formula & symmetry & system & method & remark & result & experimental value \\
\hline
Cu2Al & Cmc21 & - & DFT-LDA & - & N(E) within ~0.2 eV of E$_{F}$ 0.285 states/eV per atom & - \\
stannite ZnCu$_{2}$GeS$_{4}$ & I-42m, tetragonal & - & r2SCAN meta-GGA & - & density 4.408 g/cm3; mean nearest-neighbour (NN) spacing 2.274 Å; lattice parameter a 5.281 Å; c-axis lattice parameter 10.63 Å; average nearest-neighbor distance around S (CN = 4) 2.292 Å & density = 4.354 g/cm³ (stannite, 300 K, X-ray), a = 5.34 Å \\
Sn$_{3}$Co$_{2}$ & P-3m1, trigonal & lattice fixed to that of Co$_{2}$In$_{3}$ & DFT (PBEsol) & - & lowest ω$_{opt}$(Γ) (< 0 if imaginary) 110.1 cm-1 & - \\
YSH & P6$_{3}$/mmc, hexagonal & biaxially strained by +2% in the (11-20) plane, cell otherwise fixed & r2SCAN meta-GGA & without LO-TO splitting & highest-frequency Γ mode without LO–TO splitting 1167 cm-1 & - \\
TiMoV$_{2}$ & Immm, orthorhombic & - & HSE03 & - & V/N 14.4 Å³ per atom & - \\
Ni$_{5}$Mo & Cmmm, orthorhombic & - & HSE06 hybrid DFT & - & V/N 11.1 Å³ per atom & - \\
TlRbCs$_{2}$Cl$_{4}$ & I4/mmm, tetragonal & -1% uniaxial strain parallel to [001] & DFT (PBEsol) & - & V/N 37.1 Å³ per atom & - \\
SnCd$_{5}$S$_{4}$Te$_{2}$ & P3m1, trigonal & - & HSE06 hybrid DFT & - & theoretical E$_{gap}$ 0.93 eV & - \\
WTa$_{2}$SiC$_{4}$ & P3m1, trigonal & biaxially strained by +1.6% in the (0001) plane, cell otherwise fixed & r2SCAN meta-GGA & - & theoretical E$_{gap}$ 0.00 eV & - \\
chalcopyrite ZnSiN$_{2}$ & - & - & rSCAN & - & electron band mass 0.35 m_0 & - \\
W$_{2}$TaB$_{6}$ & R-3m, rhombohedral & -1.5% uniaxial strain parallel to [11-20] & DFT (PBEsol) & - & V/N 8.8 Å³ per atom & - \\
La$_{2}$SrS$_{2}$F$_{4}$ & I4/mmm, tetragonal & biaxially strained by +1% in the (001) plane, cell otherwise fixed & r2SCAN meta-GGA & - & theoretical E$_{gap}$ 2.28 eV & - \\
AlB2-type CrB$_{2}$ & P6/mmm, hexagonal & +0.75% shear, axes [1-100] and [11-20] & HSE06 hybrid DFT & - & N(E) within ~0.2 eV of E$_{F}$ 0.172 states/eV per atom; spin polarization near E$_{F}$ 6.75 %; largest atomic spin magnetic moment 2.475 μ_B; elastic strain energy 0.391 meV/atom; shear stress σ$_{s}$ 2.084 GPa & CrB2 (P6/mmm): ordered moment = 0.5 μB (for Cr, in a cycloidal order, by neutron scattering, on a very thin sample) \\
Fe$_{4}$RuTa & F-43m, cubic & - & TM & - & magnetic moment 1.20 μ_B/atom & - \\
Zr3TiP2Te4 & Pm & - & rVV10 & - & formation enthalpy -1.00 eV atom⁻¹ & - \\
GeSi$_{5}$ & I-4m2, tetragonal & -1% uniaxial strain parallel to [110] & PET-OMat-S (machine-learned potential) & - & elastic strain energy 0.708 meV/atom; uniaxial tensile stress (negative in compression) -1.094 GPa & - \\
VCaBr$_{5}$Cl & P1, triclinic & - & r²SCANh & - & magnetic moment 0.12 μ_B/atom & - \\
ZnCdMg$_{4}$O$_{6}$ & P-3m1, trigonal & -1.6% uniaxial strain parallel to [0001] & r2SCAN meta-GGA & - & lattice parameter a 3.044 Å; c-axis lattice parameter 14.78 Å; density 5.193 g/cm3; mean nearest-neighbour (NN) spacing 2.123 Å; shortest Cd–neighbor distance in the first coordination shell 2.315 Å; maximum distance from Cd to its first-shell neighbors 2.315 Å & - \\
KRbS$_{5}$ & Cm, monoclinic & pressurized to 3 GPa & DFT (PBEsol) & doubtful & static dielectric constant ε$_{0}$ 6.7 & - \\
FeCo4Ni & P3m1 & - & SevenNet-l3i5 (machine-learned potential) & - & G$_{H}$ 100.4 GPa; modulus of elasticity (Hill average) 258.9 GPa; elastic stiffness coefficient c$_{11}$ 335.0 GPa; elastic stiffness coefficient c$_{12}$ 145.9 GPa; elastic stiffness coefficient c$_{13}$ 113.3 GPa; elastic stiffness coefficient c$_{33}$ 431.5 GPa & - \\
Ni$_{4}$Mo & I4/m, tetragonal & under biaxial strain of -3% in the (001) plane & AM05 & - & N(E) within ~0.2 eV of E$_{F}$ 1.104 states/eV per atom & - \\
RhAgK$_{2}$H$_{6}$ & P-3m1, trigonal & - & PBEsol+DMFT & - & maximum long-time d-shell magnetic moment in the paramagnetic phase 0.018 μ_B; largest unscreened (instantaneous) d-shell local moment 1.066 μ_B & - \\
Cu$_{4}$Si & I-42m, tetragonal & - & r2SCAN meta-GGA & - & lowest ω$_{opt}$(Γ) (< 0 if imaginary) 51.02 cm-1 & - \\
ordered Cd$_{0.25}$Mg$_{0.75}$S$_{0.5}$Te$_{0.5}$ & Pm, monoclinic & under biaxial strain of -0.75% in the (001) plane & DFT (PBEsol) & - & lowest ω$_{opt}$(Γ) (< 0 if imaginary) 37.16 cm-1 & - \\
AuGa & P63/mmc & - & HSE06 hybrid DFT & - & V/N 18.9 Å³ per atom & AuGa (Pnma): volume = 17.14 Å³/atom (diffraction) \\
stannite Cu2ZnGeSe4 & I-42m & +1% biaxial strain in the (001) plane & r2SCAN meta-GGA & - & elastic strain energy 1.083 meV/atom; mean biaxial stress (tension positive) 0.790 GPa & - \\
GaCu$_{2}$BSe$_{4}$ & I-4, tetragonal & - & DFT (PBEsol) & - & bulk modulus 83 GPa & - \\
InYS$_{2}$ & R-3m, rhombohedral & - & WC & without LO-TO splitting & highest-frequency Γ mode without LO–TO splitting 265 cm-1 & - \\
Na2SnZrSe2S2 & P2/m & - & AM05 & - & formation energy referenced to the P2/m phases of Na$_{2}$SnZrSe$_{4}$ and Na$_{2}$SnZrS$_{4}$ 12.95 meV/atom & - \\
TaCrSrBaO$_{6}$ & F-43m, cubic & pressurized to 2 GPa & HSE12 & not the ground state; without LO-TO splitting & highest-frequency Γ mode without LO–TO splitting 873 cm-1 & - \\
Ba2HfFeO6 & Fm-3m & - & HSE06 hybrid DFT & - & N(E) within ~0.2 eV of E$_{F}$ 0.120 states/eV per atom; spin polarization near E$_{F}$ 100 %; largest atomic spin magnetic moment 3.793 μ_B & - \\
Ba2ScTaO6 & P4/mmm & - & DFT (PBEsol) & without LO-TO splitting & highest-frequency Γ mode without LO–TO splitting 789 cm-1 & - \\